Formula  Symmetry  Case  Functional  Remark  Result  measured
AuBiW$_{2}$O$_{8}$  P$\bar{1}$  -  DFT-PBEsol  -  calculated lowest direct band-gap energy E$_{dir}$ 2.027 eV  -
AtCl$_{3}$  Cmc2$_{1}$  [100], [001] shear strain component = +5.4%  M05  -  calculated lowest direct band-gap energy E$_{dir}$ 3.287 eV  -
CsPdCl3  C2/m  -  v2-sregTM  -  calculated lowest direct band-gap energy E$_{dir}$ 1.733 eV  -
Y$_{3}$AlN$_{4}$  R3m  at the lattice parameters of In$_{3}$AlN$_{4}$  HISS  -  calculated lowest direct band-gap energy E$_{dir}$ 4.064 eV  -
calcium pyroniobate (Ca$_{2}$Nb$_{2}$O$_{7}$)  Cmc2$_{1}$  -  r2SCAN+rVV10  -  calculated lowest direct band-gap energy E$_{dir}$ 3.625 eV  -
CdZn$_{3}$Hg$_{2}$S$_{5}$Se  Cm  +3.6% equibiaxial strain in (001), other strain components zero  DFT-HSE06  -  calculated lowest direct band-gap energy E$_{dir}$ 1.257 eV; strain energy per atom 25.76 meV atom⁻¹; average in-plane normal stress (+ tensile, − compressive) 4.568 GPa  -
ordered GaAs$_{0.8}$P$_{0.2}$  Imm2  -  MS-B86bl  -  calculated lowest direct band-gap energy E$_{dir}$ 0.803 eV  GaAs0.8P0.2 (alloy, F-43m): band gap 1.65 eV (300 K, direct, electroreflectance)
ordered Ba$_{0.25}$Ca$_{0.75}$O  Cmmm  -  DD-r2SCANH  -  calculated lowest direct band-gap energy E$_{dir}$ 5.402 eV  -
SrZnGeS$_{4}$  I$\bar{4}$  -  mBEEF  -  calculated lowest direct band-gap energy E$_{dir}$ 3.044 eV  SrZnGeS4 (orthorhombic, Fdd2): band gap 3.63 eV
wurtzite gallium phosphide  P6$_{3}$mc  -  B3LYP  -  calculated lowest direct band-gap energy E$_{dir}$ 2.615 eV  GaP (P63mc): band gap 2.19 eV (nanostructure, film, 10 K, photoluminescence excitation)
MgCdSi2Sb4  I-4  -  HSE12s  -  calculated lowest direct band-gap energy E$_{dir}$ 1.361 eV  -
Li$_{2}$HOCl  P4mm  -  MS1  -  calculated lowest direct band-gap energy E$_{dir}$ 6.466 eV  -
B5P3Sb2  R3m  +2% biaxial strain in the (0001) plane  mBJ  -  calculated lowest direct band-gap energy E$_{dir}$ 1.342 eV  -
ordered InPSTe$_{2.5}$Se$_{0.5}$  P1  -  DFT-HSE06  -  calculated lowest direct band-gap energy E$_{dir}$ 1.427 eV  -
ordered AgAlSe$_{1.5}$Te$_{0.5}$  C2  under biaxial strain of -2% in the (001) plane  SCAN  -  calculated lowest direct band-gap energy E$_{dir}$ 1.664 eV  -
2H-YCuO$_{2}$  -  -  DFT-HSE06  -  calculated lowest direct band-gap energy E$_{dir}$ 4.057 eV  -
NiPtAg$_{2}$O$_{4}$  P2/m  uniaxial strain ∥ [010]: -3%  DSH  -  calculated lowest direct band-gap energy E$_{dir}$ 2.604 eV  -
2H-tin disulfide  -  [11$\bar{2}$0], [1$\bar{1}$00] shear strain component = +3%  HSE06+D3(BJ)  -  calculated lowest direct band-gap energy E$_{dir}$ 2.749 eV  unstrained SnS2 (CdI2 type, P-3m1): smallest direct gap 2.88 eV (single crystal, forbidden direct transitions, optical absorption)
NaYSeTe  I2$_{1}$2$_{1}$2$_{1}$  under biaxial strain of +1.6% in the (001) plane  HSEsol  -  calculated lowest direct band-gap energy E$_{dir}$ 3.014 eV  -
Ca$_{2}$SnTe$_{3}$  Immm  uniaxial strain ∥ [010]: -2%  MGGAC  -  calculated lowest direct band-gap energy E$_{dir}$ 1.588 eV  -
CsScCdF$_{6}$  P312  -  evGW0@r2SCAN  -  calculated lowest direct band-gap energy E$_{dir}$ 9.473 eV  -
Na2SnZrSe4  P2/m  -  r2SCAN0  -  calculated lowest direct band-gap energy E$_{dir}$ 1.167 eV  -
strontium lutetium oxide (SrLu$_{2}$O$_{4}$)  Fd$\bar{3}$m  -  DFT-r2SCAN  -  calculated lowest direct band-gap energy E$_{dir}$ 3.913 eV  -
1T-hafnium disulfide  -  -  N12-SX  -  calculated lowest direct band-gap energy E$_{dir}$ 2.849 eV  -
Hg$_{3}$Se$_{2}$Te  C2  -  DFT-r2SCAN  -  calculated lowest direct band-gap energy E$_{dir}$ 1.069 eV  -
In6GaAs3Sb4  Cm  at 4 GPa  r2SCAN+SOC  doubtful: the gap is so narrow that the bands may be crossed or inverted  calculated lowest direct band-gap energy E$_{dir}$ 0.045 eV  -
Zn$_{2}$SeCl$_{2}$  P$\bar{3}$m1  at the lattice parameters of Zn$_{2}$SCl$_{2}$  LDA+U  -  calculated lowest direct band-gap energy E$_{dir}$ 1.525 eV  -
LiSi$_{2}$As$_{3}$  Imm2  at the lattice parameters of LiSi$_{2}$P$_{3}$  r2SCAN-L  doubtful: the gap is so narrow that the bands may be crossed or inverted  calculated lowest direct band-gap energy E$_{dir}$ 0.266 eV  -
SrOF  C2/m  -  LMBJ  -  calculated lowest direct band-gap energy E$_{dir}$ 6.582 eV  -
CsSrIrH$_{6}$  F$\bar{4}$3m  -  DFT-HSE06  -  calculated lowest direct band-gap energy E$_{dir}$ 4.274 eV  -
K$_{2}$MgGeTe$_{4}$  I$\bar{4}$2m  -  SCAN  -  calculated lowest direct band-gap energy E$_{dir}$ 1.088 eV  -
InAl$_{2}$N$_{3}$  Imm2  +3.6% equibiaxial strain in (001), other strain components zero  DFT-r2SCAN  -  calculated lowest direct band-gap energy E$_{dir}$ 1.977 eV  -